1. HgCdSTe [P3m1], (11$\bar{2}$0) facet, 8.7 Å thick layer: HSE06 ionization potential (IP) 5.98 eV
2. In$_2$PAs [P3m1], (11$\bar{2}$0) facet, 10.7 Å thick layer: PBE+D3(BJ) ionization potential (IP) 5.13 eV
3. SrPSe$_3$, atomically thin sheet: PBEsol ionization potential (IP) 5.85 eV
4. SnGeBi$_4$Te$_8$ [P$\bar{1}$], atomically thin sheet, 2L: HSE06@PBE ionization potential (IP) 5.15 eV
5. brookite TiO$_2$ [Pbca], (010) facet, 13.8 Å thick layer: LDA ionization potential (IP) 8.05 eV [lab value: TiO2 (anatase, I41/amd): ionisation energy 7.3 eV (valence band maximum relative to vacuum)]
6. CdK$_2$SiSe$_4$ [I$\bar{4}$], (100) facet, 3.8 Å thick layer: PBE ionization potential (IP) 5.14 eV
7. HfOS [P2$_1$3], (001) facet, 5.6 Å thick layer: PBEsol ionization potential (IP) 5.70 eV
8. CuPt-ordered Ga$_2$AsSb, (11$\bar{2}$0) facet, 10.6 Å thick layer: LDA ionization potential (IP) 4.91 eV
9. zirconium sulfide (ZrS$_2$) [Pca2$_1$], (100) facet, 6.4 Å thick layer: r2SCAN ionization potential (IP) 4.58 eV [lab value: ZrS2 (P-3m1): ionisation energy 6.9 eV (single crystal, (001) face, photoemission threshold)]
10. PbSe, (001) film, about 9 Å thick, with Ba for the outermost Pb: MS2 ionization potential (IP) 3.68 eV
11. magnesium zinc oxide (MgZnO$_2$), (110) slab, ~8 Å thick ({100} of the parent cubic lattice), outermost Zn replaced by Sn: HSE06@PBE ionization potential (IP) 5.54 eV
12. c-Si, (111) facet, d$_{slab}$ = 15.8 Å, hydrogen termination: PBE ionization potential (IP) 4.75 eV
13. Al$_2$PSb [R3m], (11$\bar{2}$0) facet, 10.3 Å thick layer: PBEsol ionization potential (IP) 4.98 eV
14. β-Si3N4 [P63/m], (0001) surface, 5.9 Å film: PBEsol ionization potential (IP) 6.20 eV
15. cadmium zinc selenide (CdZn$_2$Se$_3$) [Imm2], (010) facet, 6.2 Å thick layer: PBEsol+D3(BJ) ionization potential (IP) 5.60 eV
16. InAlP2 [P-4m2], (100) surface, 6.0 Å film: LDA ionization potential (IP) 5.49 eV
17. In$_{3}$AlGaN$_{2}$As$_{3}$ [Cm], (010) facet, 7.8 Å film: LDA ionization potential (IP) 5.15 eV
18. zirconium oxide (ZrO$_2$) [P4$_2$/nmc], (100) facet, 5.4 Å thick layer: PBEsol ionization potential (IP) 4.74 eV
19. Si$_2$GeSn [P3m1], (11$\bar{2}$0) facet, d$_{slab}$ = 8.1 Å, hydrogen termination: LDA ionization potential (IP) 4.80 eV
20. rubidium silver hafnium telluride (RbAgHfTe$_3$) [P2$_1$/m], (001) facet, 10.0 Å thick layer: PBE ionization potential (IP) 5.09 eV
21. zinc blende InN, (110) facet, 8.9 Å thick layer: TPSS ionization potential (IP) 5.07 eV
22. BaAg2S2 [P-3m1], (11-20) surface, 8.8 Å film: PBE ionization potential (IP) 4.09 eV
23. ZrOSe [P213], (001) surface, 8.7 Å film: r2SCAN ionization potential (IP) 4.86 eV
24. LiH [Fm-3m], (110) surface, 5.6 Å film: PBE ionization potential (IP) 4.32 eV
25. aluminum gallium chloride (AlGaCl$_6$), Pb on the Ga site in a sheet, 1 out of 4: PBE0@PBE ionization potential (IP) 7.70 eV
26. WSSe [R3m], atomically thin sheet, 3L: vdW-DF-cx (remark: doubtful) ionization potential (IP) 3.75 eV
27. silver copper bromide (AgCuBr$_2$) [R3m], (11$\bar{2}$0) facet, 6.3 Å thick layer: PBE ionization potential (IP) 5.59 eV
28. hafnium titanium sulfide (Hf$_2$TiS$_6$) [C2/m], atomically thin sheet, 2L: PBE+D3(BJ) ionization potential (IP) 6.10 eV
29. InGaSe2 [P63mc], sheet, 4 layers: optB86b-vdW (remark: doubtful) ionization potential (IP) 5.15 eV
30. alpha-GeSe, atomically thin sheet, 2L: PBE ionization potential (IP) 4.51 eV [lab value: GeSe (orthorhombic (GeS-type, Pnma)): ionisation energy 5.47 eV (photoemission)]
31. Zn2Ti3O8 [R-3m], (0001) surface, 4.7 Å film: RPBE ionization potential (IP) 6.25 eV
32. elpasolite ScKCs$_2$Cl$_6$ [Fm$\bar{3}$m], (110) facet, 11.7 Å thick layer: PBE ionization potential (IP) 6.59 eV